First-principles data

According to r²SCAN, silicon-site silver in HP-clinoenstatite magnesium metasilicate (site fraction 1/8) has a calculated widest gap near the Fermi level of 4.152 eV and a calculated gap between filled and empty levels of 1.018 eV. Experiment gives undoped MgSiO3 (enstatite, Pbca) a band gap of 8.8 eV (300 K, normal-incidence specular reflectance). According to HSE06, a neutral calcium-on-scandium antisite defect (site 1 of 2) in CaSc2MoO6 [R3, no. 146] (40 atoms per supercell) has a calculated widest gap near the Fermi level of 2.231 eV, a calculated gap between filled and empty levels of 1.432 eV, a net spin moment of the cell of 7 μB and a largest spin moment on one atom of 1.219 μB. According to PBEsol, phosphorus-site sulfur (4-fold site) in RbZn4P3 [R-3m, no. 166] (site fraction 1/12) has a calculated widest gap near the Fermi level of 0.268 eV and a calculated gap between filled and empty levels of 0.000 eV. At the HSE06 level, cubic hafnium(IV) nitride shows a calculated widest gap near the Fermi level of 1.953 eV and a calculated gap between filled and empty levels of 1.953 eV. In the lab, it shows a band gap of 1.8 eV (at an unstated temperature, by x-ray absorption and emission). According to DSH+SOC, LiLuNiSn [F-43m, no. 216] has a calculated widest gap near the Fermi level of 0.257 eV and a calculated gap between filled and empty levels of 0.257 eV. According to HSE06, arsenic-site bismuth in gallium arsenide [P4_2/mnm, no. 136] (site fraction 1/16) has a calculated widest gap near the Fermi level of 1.057 eV and a calculated gap between filled and empty levels of 1.057 eV. Measurements on GaAs (phase not stated) find a band gap of 1.43 eV (low-temperature grown). At the TPSSh level, a neutral V interstitial in CsVSe3 [C2221] (40-atom cell) (remark: doubtful) shows a calculated widest gap near the Fermi level of 0.372 eV, a calculated gap between filled and empty levels of 0.372 eV, a net spin moment of the cell of 3 μB and a largest spin moment on one atom of 0.884 μB. At the r2SCAN0 level, Rb2ScAgF6 [Fm-3m, no. 225] shows a calculated widest gap near the Fermi level of 6.196 eV and a calculated gap between filled and empty levels of 6.196 eV. According to PBEsol+D3, zinc-site gallium in BaZn2B2O6 [P-1, no. 2] (site fraction 1/6) has a calculated widest gap near the Fermi level of 2.956 eV and a calculated gap between filled and empty levels of 0.000 eV. According to BLYP+D3, a neutral tellurium vacancy defect in CsBiSTe [R3m, no. 160] (28 atoms per supercell) has a calculated widest gap near the Fermi level of 1.213 eV and a calculated gap between filled and empty levels of 1.213 eV. According to vdW-DF-C09, Al5As3Sb2 [Cm] has a calculated widest gap near the Fermi level of 1.096 eV and a calculated gap between filled and empty levels of 1.096 eV. According to r²SCAN, nickel-site chromium in Na2NiO2 [Cmc2_1, no. 36] (site fraction 1/6) has a calculated widest gap near the Fermi level of 0.993 eV and a calculated gap between filled and empty levels of 0.993 eV.